DFT results

At the PBEsol level, fluorite-type CoSi2 shows a density of 5.098 g/cm³, a mean distance to the nearest neighbour of 2.301 Å, a lattice constant a of 5.313 Å and a mean distance from Co to its 8 nearest neighbours of 2.301 Å. When it is measured, the density is 4.9 g/cm³ (cubic, 298 K) and a = 5.36 Å (fluorite, 298 K).
At the Stillinger-Weber (force field) level, ordered Zn0.5Cd0.5Se0.5Te0.5 (P3m1, No. 156) (superlattice period 4 + 4) shows a volume of 28.0 Å³ per atom.
At the GLLB-SC level, ordered AlP0.5As0.5 (P-4m2, No. 115) shows a computed band gap of 2.25 eV.
At the r2SCAN level, NiB (Pnma, No. 62) shows a density of states within about 0.4 eV of the Fermi level of 0.377 states/eV per atom.
At the PBE level, Fe2CoPt3Ni2 (Pmm2, No. 25) shows a net magnetic moment of 1.30 μB per atom.
According to PBE+D3(BJ), a sheet of SnSeTe (two layers, parallel, Te over Te) (remark: doubtful) has a work function of 5.34 eV.
At the r²SCAN+D3(BJ) level, AlPS2Se2 (P-4) (remark: doubtful: it includes the strain energy of another functional's geometry) shows a formation energy of -0.61 eV per atom.
At the optB86b-vdW level, a freestanding sheet of BiSbSeTe2 (remark: doubtful: it includes the strain energy of another functional's geometry) shows a formation energy of -0.17 eV per atom.
According to PBEsol, In2Al2As2BiSb (Pmm2) (1 + 1 superlattice) has a formation energy of -0.12 eV per atom.
At the LDA level, a freestanding sheet of Y2Te2Se shows an ionization potential of 5.90 eV.
According to PBEsol, hexagonal InGaO3 has a lattice constant a of 3.329 Å, a lattice constant c of 12.06 Å, a density of 6.672 g/cm³, a mean distance to the nearest neighbour of 1.992 Å and a mean distance from Ga to its 5 nearest neighbours of 1.938 Å. As measured, it has a = 3.31, c = 12.039 Å (diffraction).
According to PBE, a freestanding sheet of ZrSSe (2L, parallel, top-layer Se over bottom-layer Zr) (remark: doubtful) has an ionization potential of 5.65 eV.